Computed values

compound; space group; case; functional; V/N [A^3/atom]; measured
NaAlTe2; I4/mcm; -; DFT-PBE; 30; -
Eu2SiSe4; P2_1; -; r2SCAN+rVV10; 27; -
BaAu2Se2; C2; -; r2SCAN+rVV10; 28; -
Th2CCl2; P-3m1; -; r2SCAN+rVV10; 24; -
Cs3Cd2F7; I4/mmm; -; r2SCAN+rVV10; 19; -
NiSc2TiO6; R3; -; r2SCAN+U; 11; -
Hf2Pd2Sn; P4/mbm; -; DFT-r2SCAN; 19; -
Zr3Si7C7N3; P3m1; -; DFT-PBE; 11; -
CsMnN2; Fd-3m; -; r2SCAN+rVV10; 16; -
ε-NbN; P6_3/mmc; -; DFT-r2SCAN; 11; NbN (Fm-3m): volume 10.47 Å³/atom (diffraction)
tetragonal BiCoO3; P4mm; -; r2SCAN+U+rVV10; 13; -
Sr2FeO3; Immm; -; r2SCAN+U+rVV10; 15; -
KPt4Sn2; I4/mcm; -; DFT-PBE; 21; -
LiSrInAs2; I-4m2; -; DFT-r2SCAN; 24; -
CaVN2; P2_1/m; -; DFT-r2SCAN; 12; -
WI2Cl4; P-1; -; HSEsol; 31; -
Nd2O3; Cmc2_1; -; DFT-r2SCAN; 16; Nd2O3 (P321): volume 15.35 Å³/atom (diffraction)
RbMnCrTe3; P3m1; -; r2SCAN+rVV10; 29; -
SrMnOS; P63mc; -; DFT-r2SCAN; 20; -
Rb3ScF6; Fm-3m; -; DFT-PBE; 21; -
CsTe2O6; R-3m; -; DFT-PBE; 16; volume 15.51 Å³/atom (110 K, diffraction)
CoOsIr; P3m1; -; DFT-PBEsol; 13; -
Cr2Be3Si; Cmcm; -; DFT-r2SCAN; 10; -
CoPd2; I4/mcm; -; DFT-PBE; 14; -
(CO2)(Br2); P21/c; -; r2SCAN+rVV10; 22; -
ThCoB4; Cmmm; -; DFT-r2SCAN; 11; -
LiSiBO4; Pc; -; DFT-r2SCAN; 9; LiSiBO4 (I-4): volume 9.29 Å³/atom (diffraction)
KCdSb; P4/nmm; -; DFT-PBE; 33; -
Os2TlP2; I4/mmm; -; r2SCAN+rVV10; 20; -
fcc Th; -; no spin; DFT-r2SCAN; 32; Th (Fm-3m): volume 32.86 Å³/atom (diffraction)
CoAlSi; Cmce; no spin; DFT-r2SCAN; 13; -
MnCoPtAl; F-43m; -; DFT-r2SCAN; 13; -